wurtzite-derived Zn2PN3 (on the r2SCAN structure) was studied in r2SCANh, where its calculated Eg^dir equals 4.71 eV. Within r2SCAN0, RbPb2Cl5 [P21/c] is found to have a ΔHf of -1.64 eV/atom. When NH6AsO4 (I-42d) is measured, the refractive index is 1.572 (at 656.3 nm, in the basal plane). Within BLYP, tetragonal ADA (monoammonium arsenate) (remark: of the electrons alone, at long wavelengths) is found to have a refractive index of 1.57 and a birefringence Δn of 0.0870. Ti2AlC MAX phase [P63/mmc, No. 194] was studied in PBE0, where its elastic constant C33 equals 304 GPa, its elastic constant C44 equals 124 GPa and its elastic constant C66 equals 121 GPa. Within revTPSS, NaInSe2 [R-3m] is found to have a ΔHf of -0.87 eV/atom. Within r²SCAN, willemite-type zinc orthogermanate is found to have a crystal cohesive energy of 4.31 eV/atom. Within rVV10, δ-titanium(II) hydride [Fm-3m, No. 225] is found to have a total magnetic moment per atom of 0.00 μB per atom. In experiments on BiTaO4 (Pnna), a = 5.638, b = 11.773, c = 4.961 Å (diffraction, on the paper's own axes). orthorhombic bismuth orthotantalate was studied in r²SCAN, where its unit cell dimension a equals 5.658 Å, its unit cell dimension b equals 11.807 Å and its unit cell dimension c equals 4.985 Å. Within r2SCANh, orthorhombic Cs2Sb (cesium antimonide) [Pnma, No. 62] is found to have a calculated E_gap of 0.92 eV. Experimentally, WO2 (P21/c) has a formation enthalpy of -590 kJ/mol, or -2.04 eV/atom (298 K). Within LAK, monoclinic tungsten(IV) oxide [P21/c, No. 14] is found to have a ΔHf of -2.12 eV/atom. Experimentally, CeFe4P12 (Im-3) has a bulk modulus of 162 GPa (filled skutterudite, high-pressure X-ray diffraction). Within RPA, filled skutterudite CeFe4P12 [Im-3, No. 204] (on the r2SCAN structure) is found to have a B0 of 196 GPa. In the lab, CrB2 (P6/mmm) shows a shear modulus of 175 GPa (single crystal, 300 K, rectangular parallelepiped resonance), a Young's modulus of 540 GPa, a Poisson's ratio of 0.207 (300 K, Hill average of measured elastic constants), a C11 of 583.7 GPa (single crystal, 300 K, rectangular parallelepiped resonance), a C12 of 117.3 GPa (single crystal, 300 K, rectangular parallelepiped resonance) and a C13 of 119.7 GPa (single crystal, 300 K, rectangular parallelepiped resonance). Within vdW-DF3-opt2, AlB2-type chromium diboride [P6/mmm, No. 191] is found to have a G (polycrystalline average) of 193 GPa, an E_iso of 467 GPa, an isotropic Poisson's ratio of 0.208, an elastic constant C11 of 620 GPa, an elastic constant C12 of 145 GPa and an elastic constant C13 of 114 GPa.